formula & symmetry & case & theory & remark & top optical phonon [cm-1] & expt. \\
\hline
polonium dioxide (PoO2) & Fm-3m, no. 225 & - & HSE06 & without LO-TO splitting & 478 & - \\
LaInF6 (lanthanum indium fluoride) & Fm-3m, no. 225 & -1% biaxial strain in the (001) plane & r2SCAN & without LO-TO splitting & 611 & - \\
intermetallic MoNi3Al2 & P4/mmm, no. 123 & - & HSE06 & without LO-TO splitting & 330 & - \\
indium(III) antimonide (InSb) & I4/m, no. 87 & on the lattice of InBi & PBEsol & without LO-TO splitting & 118 & unstrained InSb (zinc blende, F-43m): highest zone-centre phonon = 180 cm⁻¹ (Raman spectroscopy) \\
CdHgS2 (cadmium mercury sulfide) & R3m, no. 160 & - & MACE-MPA-0 (machine-learned potential) & without LO-TO splitting & 271 & - \\
SrTi2C2 (strontium titanium carbide) & I4/mmm, no. 139 & - & HISS & without LO-TO splitting & 589 & - \\
Bi2As2STe5 & R3m, no. 160 & - & r2SCAN+rVV10 & without LO-TO splitting & 224 & - \\
RbKZn2As2 (rubidium potassium zinc arsenide) & P-3m1, no. 164 & - & PBEsol & without LO-TO splitting & 242 & - \\
scandium aluminate (ScAlO3) & Pmn2_1, no. 31 & - & SevenNet-0 (machine-learned potential) & without LO-TO splitting & 1044 & - \\
intermetallic Mg5PdAl & P4/mmm, no. 123 & - & PBEsol & without LO-TO splitting & 282 & - \\
ZnHgBi2As2 (zinc mercury bismuth arsenide) & Pm, no. 6 & - & PBEsol & without LO-TO splitting & 160 & - \\
intermetallic Mg6Ir2Au & P-3m1, no. 164 & - & PET-OMAD-S (machine-learned potential) & without LO-TO splitting & 336 & - \\